Computed values

When KSb [P21/c] is calculated with r²SCAN+rVV10, the elastic stiffness constant C11 is 28.9 GPa, the elastic stiffness constant C12 is 10.8 GPa, the elastic stiffness constant C13 is 10.3 GPa, the elastic stiffness constant C22 is 36.0 GPa, the elastic stiffness constant C23 is 10.9 GPa and the elastic stiffness constant C33 is 32.9 GPa.
We ran r2SCAN on ScPd6Au5 [Immm] and found that its G-modulus is 48.2 GPa, its E is 132 GPa, its Poisson's coefficient ν is 0.37, its density is 14.2 g/cm^3, its bulk modulus of elasticity is 163 GPa and its elastic anisotropy index Aᵁ is 1.3.
When InTe [R-3m] is calculated with GW (G₀W₀@r²SCAN), the computed Eg^dir is 1.21 eV, the QP weight at the VBM is 0.77, the CBM quasiparticle weight Z is 0.78, the computed band-gap energy (incl. SOC) is 1.11 eV and the computed Eg^dir (with SOC) is 1.11 eV. Measurements on InTe (tetragonal TlSe-type, I4/mcm) find a band gap of 0.4 eV (77 K, scanning tunnelling spectroscopy).
When Gd2CoSi2 [C2/m] is calculated with r2SCAN, the average volume of gadolinium atoms by Bader partitioning is 18.5 Å³, the average volume of cobalt atoms by Bader partitioning is 15.6 Å³ and the average volume of silicon atoms by Bader partitioning is 22.0 Å³.
When PtBi2Te [Pnma] is calculated with r²SCAN+rVV10, the unscreened Drude plasma energy is 3.09 eV, the minimum unscreened plasma energy over polarizations is 2.77 eV, the lowest bulk plasmon energy is 16.35 eV, the plasmonic figure of merit −ε′/ε″ at 633 nm is 0.17, the percentage of solar radiation absorbed by an opaque slab is 37 % and the luminous transmittance of a 10 nm thick film is 17 %.
We ran r2SCAN on Ba2Mg3Si4 [C2/m] and found that its K0 is 53 GPa.
When Ca3Ni4P4 [Immm] is calculated with r2SCAN, the formation energy is -0.97 eV/atom.
When Yb3Cu6Sn5 [Immm] is calculated with r2SCAN, the elastic stiffness constant C44 is 47.1 GPa, the elastic stiffness constant C55 is 52.9 GPa and the elastic stiffness constant C66 is 43.5 GPa.